Simulation summary

formula & space group & system & expt. & functional & remark & result \\
\hline
Pt$_4$Ni$_5$ & I4/mmm & - & - & DFT (PBEsol) & - & atomic volume 12.6 Å^3/atom \\
C$_4$H$_4$S$_2$ & P2$_1$ & - & - & HSE06+BSE & - & exciton binding energy (lowest direct state) 2.292 eV; first bright exciton energy E$_X$ 1.940 eV \\
VFeCoGa & F$\bar{4}$3m & +0.8% uniaxial strain along [001] & - & DFT (r2SCAN) & doubtful & net magnetic moment μ 0.27 Bohr magnetons per atom \\
TiIrSi & Pnma & - & - & DFT-LDA & - & DOS within ~0.4 eV of E$_F$ 0.657 states/eV per atom \\
PdNi$_8$CuSn$_2$ & P3m1 & - & - & HISS & - & theoretical energy gap 0.00 eV \\
wurtzite zinc selenide & - & -2.25% uniaxial strain along [1-100], other dimensions held & unstrained ZnSe (F-43m): electron mass 0.17 m_e & DFT (PBEsol) & - & conduction-band effective mass 0.10 m_0 \\
Y$_3$AsS$_3$ & Cm & on the lattice of In3AsS3 & - & DFT (r2SCAN) & - & conduction-band effective mass 2.27 m_0 \\
Ta$_6$FeAlGa & P$\bar{6}$ & -0.5% uniaxial strain along [0001] & - & DFT (r2SCAN) & - & atomic volume 16.5 Å^3/atom \\
Fe$_2$PtMnNi$_4$ & P4/mmm & - & - & DFT-LDA & - & lowest zone-centre optic mode frequency (negative when imaginary) 125.7 cm⁻¹ \\
Pt$_2$Al$_3$ & P$\bar{3}$m1 & -2.4% uniaxial strain along [0001] & - & hybrid DFT (HSE06) & - & DOS within ~0.2 eV of E$_F$ 0.158 states/eV per atom; uniaxial tensile stress (negative in compression) -7.253 GPa \\
MgZn$_2$Cl$_6$ & C2/m & -0.75% biaxial strain in the (001) plane & - & hybrid DFT (HSE06) & doubtful & harmonic average of the effective mass of holes over crystal directions 1.068 m_0 \\
PbGeP$_2$ & I$\bar{4}$2d & on the lattice of CdGeP2 & - & hybrid DFT (HSE06) & - & theoretical energy gap 0.00 eV \\